{"compound": "δ-MoN", "space_group": "P63mc", "system": "+0.75% biaxial strain in the (0001) plane", "method": "PBE", "volume per atom [A^3/atom]": 10.2, "lab value": "unstrained MoN (P63mc): volume 10.01 Å³/atom (diffraction)"}
{"compound": "fluorite-type CoSi2", "space_group": "Fm-3m", "system": "biaxial ε∥ = -1.5%, (001) plane", "method": "PBEsol", "volume per atom [A^3/atom]": 12.4, "lab value": "unstrained CoSi2 (Fm-3m): volume 12.87 Å³/atom (diffraction)"}
{"compound": "CuAu-ordered In0.5Ga0.5P", "method": "PBE+D3(BJ)", "volume per atom [A^3/atom]": 23.1}
{"compound": "RbMgCrF7", "space_group": "Cmcm", "method": "PBE+U", "volume per atom [A^3/atom]": 13.4}
{"compound": "Ba2TiSnO6", "space_group": "P4/mmm", "system": "at 5 gigapascals", "method": "PET-OMAD-S (machine-learned potential)", "volume per atom [A^3/atom]": 12.9}
{"compound": "NaLi2S3", "space_group": "Amm2", "method": "PBEsol", "volume per atom [A^3/atom]": 18.4}
{"compound": "AuBiSeTe", "space_group": "P3m1", "system": "at 2 gigapascals", "method": "SevenNet-0 (machine-learned potential)", "remark": "doubtful: it relaxed to a cell whose proportions differ from the given one's by over 8%", "volume per atom [A^3/atom]": 29.1}
{"compound": "CrFeCo2N4", "space_group": "Cm", "system": "biaxial ε∥ = -1.5%, (001) plane", "method": "MACE-MPA-0 (machine-learned potential)", "volume per atom [A^3/atom]": 9.4}
{"compound": "ordered Mg0.5Hg0.5Se", "space_group": "R3m", "method": "SevenNet-l3i5 (machine-learned potential)", "volume per atom [A^3/atom]": 29.0}
{"compound": "Cs2HgO2", "space_group": "I4/mmm", "system": "biaxial ε∥ = -1%, (001) plane", "method": "PET-MAD-S 1.6 (machine-learned potential)", "volume per atom [A^3/atom]": 28.1, "lab value": "unstrained Cs2HgO2 (I4/mmm): volume 27.46 Å³/atom (diffraction)"}
{"compound": "Mn3AlC", "space_group": "Pm-3m", "system": "-2.4% [110] uniaxial strain", "method": "MACE-MPA-0 (machine-learned potential)", "volume per atom [A^3/atom]": 11.2}
{"compound": "FeNiB2", "space_group": "Imma", "system": "biaxial ε∥ = +3%, (001) plane", "method": "SevenNet-l3i5 (machine-learned potential)", "volume per atom [A^3/atom]": 8.4}
{"compound": "orthorhombic CaTiO3", "space_group": "Pnma", "system": "biaxial ε∥ = +2%, (001) plane", "method": "PBEsol", "volume per atom [A^3/atom]": 11.3, "lab value": "unstrained CaTiO3 (Pnma): volume 11.18 Å³/atom (298 K, diffraction)"}
{"compound": "NbTiO4", "space_group": "Cmmm", "method": "MACE-MPA-0 (machine-learned potential)", "volume per atom [A^3/atom]": 11.5}
{"compound": "InGaPSb", "space_group": "Pmm2", "system": "biaxial ε∥ = -2.4%, (100) plane", "method": "r2SCAN", "volume per atom [A^3/atom]": 26.3}
{"compound": "Cr3MnSe4", "space_group": "P2/m", "method": "PBEsol", "volume per atom [A^3/atom]": 16.5}
{"compound": "HfTiN", "space_group": "Cmmm", "method": "MACE-MPA-0 (machine-learned potential)", "volume per atom [A^3/atom]": 14.0}
{"compound": "AlP", "space_group": "P63mc", "system": "at 10 gigapascals", "method": "r2SCAN+D4", "volume per atom [A^3/atom]": 18.6}
{"compound": "InTe", "space_group": "P-6m2", "method": "PBE+D3(BJ)", "volume per atom [A^3/atom]": 35.2, "lab value": "InTe (Fm-3m): volume 29.22 Å³/atom (diffraction)"}
{"compound": "WAl5", "space_group": "P6322", "system": "-0.8% [0001] uniaxial strain", "method": "EAM (force field)", "volume per atom [A^3/atom]": 16.8}
{"compound": "marcasite-type FeSe2", "method": "LDA", "volume per atom [A^3/atom]": 15.5, "lab value": "volume 16.51 Å³/atom (148 K, diffraction)"}
{"compound": "ZnTiIr2", "space_group": "Fm-3m", "method": "LDA", "volume per atom [A^3/atom]": 13.5}
{"compound": "Ta2NbN3", "space_group": "P-6", "system": "biaxial ε∥ = -1%, (0001) plane", "method": "SevenNet-l3i5 (machine-learned potential)", "volume per atom [A^3/atom]": 11.5}
{"compound": "CoMo", "space_group": "P-6m2", "method": "MACE-MPA-0 (machine-learned potential)", "volume per atom [A^3/atom]": 13.1}